MACE-MPA-0 (machine-learned potential) gives Ge9Si7 in #156 a volume of 22 A^3/atom. HSE06@PBE gives Bi4Te3SSe2 in #6 (-2% uniaxial strain parallel to [001]) a calculated direct band gap of 0.956 eV. DFT-PBEsol predicts that GeWO5 in #107 has a minimum optical phonon frequency ω_min at the Γ point (imaginary modes negative) of -183.2 cm-1. DFT-PBE predicts that hexagonal Ni2In in #194 (P = 8 GPa) has a calculated VBM–CBM gap of 0.0 eV. DFT-PBE predicts that SnSi3O8 in #71 has a mass per unit volume of 4.981 g/cm³, a mean nearest-neighbor separation of 1.799 Å, a unit-cell edge length a of 6.182 Å, a unit-cell parameter b of 6.320 Å and a unit cell dimension c of 11.30 Å. MACE-MPA-0 (machine-learned potential) gives In3GaAs4 in R3m (-0.8% biaxial strain in the (0001) plane) a volume of 28 A^3/atom. HSE06@PBE predicts that Pb2HfSnO6 in #225 (P = 4.5 GPa) has a calculated VBM–CBM gap of 3.7 eV. rVV10 gives AgInPCl in #187 a calculated VBM–CBM gap of 0.0 eV. r2SCAN+rVV10 gives NbW3S3Se5 in Pm (+3.6% biaxial strain in the (001) plane) a near-Fermi-level density of states (DOS, window half-width ≈ 0.4 eV) of 0.220 states/eV per atom. DFT (LDA) predicts that tungsten sulfoselenide (WSeS) in #187 (under biaxial strain of +2.4% in the (0001) plane) has a CBM effective mass of 0.42 m_0. rigid-ion Morse (force field) predicts that cuprite (copper(I) oxide) (under biaxial strain of +2% in the (111) plane) has a strain energy Es of 3.595 meV per atom and an average in-plane stress (tensile positive) of 2.390 GPa. WC gives Nb2CAs MAX phase a near-Fermi-level density of states (DOS, window half-width ≈ 0.2 eV) of 0.349 states/eV per atom. DFT (r2SCAN) predicts that Au3Cu3Sn2 in P-6m2 (+1% biaxial strain in the (0001) plane) has a near-Fermi-level density of states (DOS, window half-width ≈ 0.2 eV) of 0.257 states/eV per atom and an average in-plane stress (tensile positive) of 0.734 GPa. DFT-PBEsol predicts that SnGeSe2 in #166 (+3.6% uniaxial strain parallel to [11-20]) has a volume of 24 A^3/atom. DFT-PBE predicts that 3C-SiC in F-43m (+2.4% shear strain between [001] and [110]) has a harmonic mean of the directional hole effective masses of 0.508 m_0, a strain energy Es of 4.568 meV per atom and a σ_shear of 5.707 GPa. Measurements on unstrained SiC (3C, F-43m) find a hole mass of 0.45 m_e. HSE06@PBE predicts that Sn3SiO8 in #47 (with the lattice vectors of Sn3GeO8) has a calculated VBM–CBM gap of 2.5 eV. MACE-MPA-0 (machine-learned potential) predicts that CuCo in #166 has a volume of 11 A^3/atom. HSEsol gives CdMnTe2 in #8 ([100]–[010] shear strain: +2.25%) (remark: doubtful: the step to a band edge, which was taken from another method's bands, may not hold here) a calculated VBM–CBM gap of 2.1 eV. Measurements on unstrained CdMnTe2 (alloy, F-43m) find a band gap of 2.2 eV (293 K, optical absorption edge). PBE+U gives BaYNiF7 in #15 a volume of 15 A^3/atom. DFT-PBE gives Zr5SiN8 in #216 (remark: doubtful) an ε(0) of 267. DFT-PBEsol predicts that a sheet of Ge2Bi3SbTe8 (+3% biaxial strain in its plane) has a calculated direct band gap of 0.907 eV. r2SCAN+D3(BJ) predicts that ZnSiO3 in R3m has a heat of formation of -1.9 eV atom⁻¹. Measurements on ZnSiO3 (phase not stated) find a formation enthalpy of -1260 kJ/mol (298 K). DFT (r2SCAN) predicts that Cd8Se3Te5 in #6 has a unit-cell edge length a of 7.838 Å, a unit-cell parameter b of 4.530 Å, a unit cell dimension c of 15.01 Å, a mass per unit volume of 5.615 g/cm³, a mean nearest-neighbor separation of 2.726 Å and a conventional unit cell angle β of 100.1 °. MACE-MPA-0 (machine-learned potential) gives HfTaCSi in #160 a C44 of 50.57 GPa, a Hill-averaged Poisson ratio of 0.331, an isotropic aggregate VP of 4.539 km s⁻¹, an isotropic aggregate VS of 2.282 km s⁻¹ and a ΘD (elastic) of 310.9 K.